C6H16AuBF4N4 (C2/c): theory against experiment

### Volume
| source | value | notes |
|---|---|---|
| measured | 9.34 Å³/atom | 90 K, diffraction |
| r²SCAN+rVV10 | 8.74 Å³/atom | calculated |